Simulation summary

Within PBEsol, an Al(Si) center (site 3 of 6) in Si6Ge5Sn in P3m1 (with 16.7% aluminum) is found to have a cell parameter a of 3.960 Å, a c of 20.02 Å, a mean dopant–neighbour distance over the 4 closest atoms of 2.499 Å and an atomic volume change ΔΩ/Ω0 of 1.843 %. Pb4TeSSe2 in P4mm was studied in PBEsol, where its cell parameter a equals 4.342 Å, its c equals 12.42 Å, its theoretical density equals 8.127 g/cc, its average distance from each atom to its closest neighbor equals 2.943 Å and its shortest nearest-neighbor distance equals 2.822 Å. Within PBEsol, a Si(Ga) center (site 1 of 3) in Ga3Al3P2As4 in P3m1 (on 1 of 9 sublattice sites) is found to have a cell parameter a of 3.953 Å, a c of 19.44 Å, a mean dopant–neighbour distance over the 4 closest atoms of 2.353 Å and an atomic volume change ΔΩ/Ω0 of -0.034 %. A Cd(Zn) center in C15 ZrZn2 in Fd-3m (on 1 of 16 sublattice sites) was studied in r²SCAN, where its cell parameter a equals 7.387 Å, its mean dopant–neighbour distance over the 6 closest atoms equals 2.667 Å and its atomic volume change ΔΩ/Ω0 equals 1.823 %. Within PBEsol, Zn substituting for Al (site 1 of 3) in NbWAl6 in Cmmm (1 in 24) is found to have a cell parameter a of 5.375 Å, a b-axis lattice constant of 8.417 Å, a c of 5.378 Å, a mean dopant–neighbour distance over the 12 closest atoms of 2.786 Å and an atomic volume change ΔΩ/Ω0 of -0.347 %. A P(C) center (next to 1 Si and 3 V) in VSiC2 in P3m1 (with 25% phosphorus) was studied in PBE, where its cell parameter a equals 3.130 Å, its c equals 5.785 Å, its mean dopant–neighbour distance over the 4 closest atoms equals 2.326 Å and its atomic volume change ΔΩ/Ω0 equals 10.16 %. A Cd(Sc) center (6-fold site) in ScGaO3 in Cm (on 1 of 6 sublattice sites) was studied in r²SCAN, where its cell parameter a equals 11.95 Å, its b-axis lattice constant equals 3.116 Å, its c equals 6.462 Å, its mean dopant–neighbour distance over the 6 closest atoms equals 2.307 Å and its atomic volume change ΔΩ/Ω0 equals 2.177 %. Experimentally, Au3In (Pmmn) has a = 4.746, b = 5.864, c = 5.168 Å (diffraction, on the paper's own axes). Au3In in Pmmn was studied in LDA, where its cell parameter a equals 4.677 Å, its b-axis lattice constant equals 5.871 Å, its c equals 5.114 Å, its theoretical density equals 16.69 g/cc, its average distance from each atom to its closest neighbor equals 2.884 Å and its shortest nearest-neighbor distance equals 2.881 Å. W substituting for Nb in SbNbS4 in P-6m2 (1 in 4) was studied in PBE+D3(BJ), where its cell parameter a equals 3.397 Å, its c equals 12.07 Å, its mean dopant–neighbour distance over the 6 closest atoms equals 2.444 Å and its atomic volume change ΔΩ/Ω0 equals -0.247 %. When HfN (cubic, Fm-3m) is measured, the density is 13.8 g/cm³ (298 K). Within PBEsol, HfN in Immm is found to have a cell parameter a of 3.175 Å, a b-axis lattice constant of 3.176 Å, a c of 4.488 Å, a theoretical density of 14.12 g/cc, an average distance from each atom to its closest neighbor of 2.244 Å and an average distance from N to its 6 nearest neighbors of 2.245 Å. Within r²SCAN, a N(O) center (4-fold site) in LiMnVO4 in Cmcm (with 4.17% nitrogen) (remark: not the ground state) is found to have a cell parameter a of 5.730 Å, a b-axis lattice constant of 8.563 Å, a c of 6.298 Å, an average nearest-neighbor distance at the doped site of 1.785 Å and an atomic volume change ΔΩ/Ω0 of -1.035 %. In3Al2PAs4 in Cm was studied in PBEsol, where its cell parameter a equals 7.203 Å, its b-axis lattice constant equals 4.158 Å and its c equals 17.17 Å. LiAgO in I4/mmm was studied in PBE, where its cell parameter a equals 9.278 Å, its c equals 3.815 Å, its theoretical density equals 5.291 g/cc, its average distance from each atom to its closest neighbor equals 1.999 Å and its average distance from O to its 6 nearest neighbors equals 2.049 Å. In2AlN3 in P3m1 was studied in PBE, where its cell parameter a equals 3.420 Å and its c equals 16.83 Å. A Zn(Ag) center in Li4AgInSn2 in R-3m (on 1 of 4 sublattice sites) was studied in PBEsol, where its cell parameter a equals 4.641 Å, its c equals 22.79 Å, its mean dopant–neighbour distance over the 8 closest atoms equals 2.816 Å and its atomic volume change ΔΩ/Ω0 equals -0.031 %. A Co(Ni) center in TiNiSi in F-43m (on 1 of 8 sublattice sites) was studied in PBEsol, where its cell parameter a equals 5.519 Å, its mean dopant–neighbour distance over the 8 closest atoms equals 2.371 Å and its atomic volume change ΔΩ/Ω0 equals 0.135 %. Within PBE, ordered CdSe0.5Te0.5 in P3m1 is found to have a cell parameter a of 4.532 Å, a c of 7.418 Å, a theoretical density of 5.429 g/cc, an average distance from each atom to its closest neighbor of 2.734 Å and a shortest nearest-neighbor distance of 2.687 Å. Within PBE, ordered Sn0.25Si0.75O2 in Immm is found to have a cell parameter a of 5.681 Å, a b-axis lattice constant of 6.118 Å, a c of 6.330 Å, a theoretical density of 4.996 g/cc, an average distance from each atom to its closest neighbor of 1.812 Å and an average distance from Si to its 4 nearest neighbors of 1.796 Å. Within PBE, iron in I4/mmm (biaxially strained by -1% in the (001) plane) is found to have a cell parameter a of 2.395 Å and a c of 3.709 Å. A 2D sheet of copper(II) telluride was studied in r²SCAN, where its cell parameter a equals 3.247 Å, its b-axis lattice constant equals 4.003 Å and its height difference Δz between the highest and lowest atoms equals 3.797 Å. Within PBEsol, an O(N) center in Zr2CN in P4/mmm (on 1 of 8 sublattice sites) is found to have a cell parameter a of 3.263 Å, a c of 4.605 Å, a mean dopant–neighbour distance over the 6 closest atoms of 2.369 Å and an atomic volume change ΔΩ/Ω0 of 0.053 %. A Mn(Zn) center (site 4 of 4) in CdZn2O3 in Cm (with 8.33% manganese) was studied in r²SCAN, where its cell parameter a equals 12.34 Å, its b-axis lattice constant equals 3.347 Å, its c equals 7.980 Å, its mean dopant–neighbour distance over the 4 closest atoms equals 2.023 Å and its atomic volume change ΔΩ/Ω0 equals 0.598 %. Within PBE, a Bi(Sn) center in ordered Si0.5Ge0.25Sn0.25 in P-4m2 ((001)-oriented, in-plane biaxial strain of +0.75%, 1 of 8 sites doped) is found to have a cell parameter a of 4.156 Å, a c of 5.860 Å, a mean dopant–neighbour distance over the 4 closest atoms of 2.712 Å and an atomic volume change ΔΩ/Ω0 of 0.655 %. Within PBEsol, L11 NiCu is found to have a cell parameter a of 2.474 Å and a c of 12.20 Å. An O(P) center in orthorhombic zirconium ruthenium phosphide (with 12.5% oxygen) was studied in PBEsol, where its cell parameter a equals 6.455 Å, its b-axis lattice constant equals 3.798 Å, its c equals 7.249 Å, its mean dopant–neighbour distance over the 9 closest atoms equals 2.614 Å and its atomic volume change ΔΩ/Ω0 equals -1.028 %. Experimentally, TaCo3 (Pm-3m) has a = 3.67 Å (diffraction). Within PBEsol, L12 TaCo3 in Pm-3m is found to have a cell parameter a of 3.589 Å. A Ca(Sr) center in SrHfC3N6 in R3 (on 1 of 4 sublattice sites) was studied in PBEsol, where its cell parameter a equals 6.421 Å, its c equals 14.52 Å, its mean dopant–neighbour distance over the 6 closest atoms equals 2.487 Å and its atomic volume change ΔΩ/Ω0 equals -1.437 %. Cd2SSe in P4/mmm was studied in PBEsol, where its cell parameter a equals 3.898 Å and its c equals 5.524 Å. Within PBEsol, a Ti(Nb) center (next to 6 N) in Nb3CN2 in P-6m2 (on 1 of 12 sublattice sites) is found to have a cell parameter a of 2.959 Å, a c of 8.501 Å, a mean dopant–neighbour distance over the 6 closest atoms of 2.188 Å and an atomic volume change ΔΩ/Ω0 of -0.795 %. Al substituting for Si (site 3 of 3) in TaSiC2 in P3m1 (1 in 9) was studied in PBEsol, where its cell parameter a equals 3.242 Å, its c equals 16.17 Å, its mean dopant–neighbour distance over the 4 closest atoms equals 2.045 Å and its atomic volume change ΔΩ/Ω0 equals 0.835 %. As measured, W (Im-3m) has a = 3.16 Å (bcc, 298 K) and a density of 19.3 g/cm³ (cubic). Within PBEsol, tungsten in Im-3m is found to have a cell parameter a of 3.155 Å, a theoretical density of 19.45 g/cc, an average distance from each atom to its closest neighbor of 2.732 Å and a shortest nearest-neighbor distance of 2.732 Å. Within PBE, a Zn(Li) center in Li2AuP in P63/mmc (on 1 of 16 sublattice sites) is found to have a cell parameter a of 4.303 Å, a c of 7.784 Å, a mean dopant–neighbour distance over the 11 closest atoms of 2.749 Å and an atomic volume change ΔΩ/Ω0 of 0.299 %.